Computed values

When NiCo3 (Pm-3m) (on the lattice of MoCo3) is calculated with LAK (remark: doubtful: a control may not isolate what it is meant to, or may not be quite as described), the net magnetic moment is 1.64 μB/atom. We ran HSE03 on Ba3Ca3Bi2SbH3 (R32) (at 2 GPa) and found that its volume is 27.6 Å³/atom. When magnesium metastannate (P2$_{1}$/m) is calculated with DSH, the computed smallest direct gap is 6.005 eV. We ran GGA-PBEsol on the lanthanum copper silicide LaCu$_{2}$Si$_{3}$ (P6/mmm) (remark: without LO-TO splitting) and found that its highest zone-center phonon frequency is 366 cm-1. When the potassium barium tantalum oxide KBa$_{2}$TaO$_{5}$ (Immm) is calculated with DD-RSH-CAM, the computed band gap is 6.18 eV. When HgZnSSe (P6$_{3}$mc) is calculated with GGA-PBEsol (remark: doubtful: the gap is so narrow that the bands may be inverted), the hole mass (harmonic mean over directions) is 0.074 m_e. We ran r2SCAN+D3(BJ)-ATM on the scandium indium aluminum nitride Sc$_{4}$In$_{2}$AlN$_{7}$ (R3m) and found that its volume is 11.2 Å³/atom. When Ba$_{3}$SrHf$_{2}$Se$_{4}$S$_{4}$ (P1) is calculated with GGA-PBEsol, the volume is 30.8 Å³/atom. When the yttrium gold sulfide YAuS$_{2}$ (P2/m) is calculated with SevenNet-l3i5 (machine-learned potential), the volume is 24.3 Å³/atom. When SrCa3Ge4 (Cm) (+2% uniaxial strain along [100]) is calculated with r²SCAN, the volume is 26.0 Å³/atom. When the potassium magnesium cadmium phosphide KMg$_{2}$Cd$_{2}$P$_{3}$ (R-3m) is calculated with HSE06, the volume is 23.9 Å³/atom. When Na$_{3}$AgF$_{3}$Br (Pm-3m) is calculated with r2SCAN0, the computed smallest direct gap is 6.149 eV. When the indium gallium phosphide InGa$_{6}$P$_{7}$ (I-4m2) is calculated with GFN1-xTB (tight binding) (remark: without LO-TO splitting), the highest zone-center phonon frequency is 368 cm-1. We ran r²SCAN on AlBN$_{2}$ (Pmc2$_{1}$) (under 2 GPa) and found that its longest distance from Al to its first shell of neighbours is 1.878 Å and its change in volume is -0.717 %. We ran HSEsol on the scandium indium tungsten nitride ScInW$_{2}$N$_{6}$ (Pm) (under biaxial strain of -2% in the (100) plane) and found that its computed band gap is 2.42 eV. When LaGa$_{3}$Al$_{4}$ intermetallic (P4/mmm) is calculated with GGA-PBEsol, the volume is 19.5 Å³/atom. When molybdenum trisulphide (Imma) is calculated with LDA, the lowest optical phonon at the zone centre (negative if imaginary) is -56.02 cm⁻¹. Experimentally, WAlO4 (C2/m) has a volume of 9.78 Å³/atom (diffraction). We ran GGA-PBEsol on the tungsten aluminum oxide WAlO$_{4}$ (C2/m) and found that its volume is 9.9 Å³/atom. When SnGe$_{4}$Si (Imm2) is calculated with MACE-MPA-0 (machine-learned potential), the bulk modulus is 67 GPa. We ran r2SCAN+SOC on the magnesium mercury zinc selenide Mg$_{2}$HgZn$_{2}$Se$_{5}$ (R3m) and found that its hole mass (harmonic mean over directions) is 0.313 m_e. We ran PET-OMat-S (machine-learned potential) on the niobium titanium silicide NbTiSi$_{4}$ (Amm2) and found that its formation energy is -0.50 eV/atom. When ZrPd$_{2}$Mg intermetallic (P6$_{3}$/mmc) is calculated with r²SCAN, the resistivity from phonons at 300 K (in the basal plane) is 29.86 μΩ cm, the resistivity from phonons at 300 K (along c) is 20.96 μΩ cm, the electron-phonon coupling constant λ is 0.391 and the electrons' mean free path at 300 K is 5.665 nm. In experiments on unstrained Si (Ia-3), the thermal conductivity is 20 W/(m K) (polycrystal, 300 K, measured total). We ran PET-OMat-S (machine-learned potential) on silicon (Ia-3) (under biaxial strain of -3% in the (001) plane) (remark: metallic, and in good metals electrons carry most of the heat; the lattice part leaves out scattering by electrons, so may be too high) and found that its mean lattice thermal conductivity at 300 K is 19.26 W/(m K) and its mean lattice thermal conductivity at 300 K with a single isotope of each element is 19.61 W/(m K). We ran GGA-PBEsol on Si$_{2}$SeO$_{3}$ (C2) and found that its volume is 17.6 Å³/atom.